Computed values

Crystal  Space group  System  Functional  Remark  Result  lab value
WSTe  -  sheet, two layers, turned 180°, S over Te  HSE06@PBE  doubtful: the smearing may have much effect on the result  calculated VBM–CBM gap 0.64 eV  -
MnFeCo₂  Immm  -  PET-OMat-S (machine-learned potential)  -  E_f 0.04 eV per atom  -
In₂AlBN₄  P3m1  2 + 2 superlattice  vdW-DF-cx  -  E_f -0.29 eV per atom  -
WTe₂  -  sheet, two layers, turned 180°, Te over W  DFT (LDA)  -  electron affinity 3.18 eV  -
MgCuO₂  P6̄m2  -  SevenNet-0 (machine-learned potential)  -  E_f -1.58 eV per atom  -
Al₂TeSe  -  sheet, two layers, turned 180°, Se over a hollow  PBEsol+D3(BJ)  doubtful  electron affinity 3.82 eV  -
PtNiSiGe  P2₁  2 + 2 superlattice  DFT (LDA)  -  average nearest-neighbor distance around Si (CN = 8) 2.510 angstrom; average nearest-neighbor distance around Ge (CN = 8) 2.580 angstrom  -
PdRuNi₂Ge₂Si₂  Pm  2 + 2 superlattice  DFT (PBE)  -  E_f -0.43 eV per atom  -
BaSrF₄  P4/nmm  2 + 2 superlattice  DFT (PBE)  -  mass per unit volume 4.472 g cm⁻³; mean nearest-neighbour (NN) spacing 2.612 angstrom; unit-cell edge length a 4.278 angstrom; length of lattice vector c 12.21 angstrom; average nearest-neighbor distance around Ba (CN = 8) 2.680 angstrom; average nearest-neighbor distance around Sr (CN = 8) 2.578 angstrom  -
VMoN₂  P6̄m2  -  DFT (PBEsol)  -  mass per unit volume 7.925 g cm⁻³; mean nearest-neighbour (NN) spacing 2.091 angstrom; unit-cell edge length a 2.793 angstrom; length of lattice vector c 5.426 angstrom; average nearest-neighbor distance around V (CN = 6) 2.076 angstrom  -
GaSe  -  sheet, two layers, turned 180°, Se over a hollow  LAK  -  electron affinity 3.39 eV  -
InMgSiN₃  Cc  -  PET-OMat-S+D3(BJ) (machine-learned potential)  -  cell volume per atom 12.1 Å3/atom  -
AgAlSeS  I2₁2₁2₁  1 + 1 superlattice  DFT (PBEsol)  doubtful  directionally averaged hole effective mass (harmonic mean) 0.531 m_e  -
HfN  P63/mmc  -  DFT (PBE)  -  mass per unit volume 13.61 g cm⁻³; mean nearest-neighbour (NN) spacing 2.275 angstrom; unit-cell edge length a 3.155 angstrom; length of lattice vector c 5.448 angstrom; average nearest-neighbor distance around Hf (CN = 6) 2.275 angstrom  HfN (NaCl type, Fm-3m): density = 13.6 g/cm³
TiSnSi₂Ge₄  P222₁  2 + 2 superlattice  DFT (r2SCAN)  doubtful: so small a gap may close between the k-points  calculated VBM–CBM gap 0.04 eV  -
4H-ZnSe  -  -  Stillinger-Weber (force field)  -  cell volume per atom 22.8 Å3/atom  ZnSe (F-43m): volume = 22.76 Å³/atom (diffraction)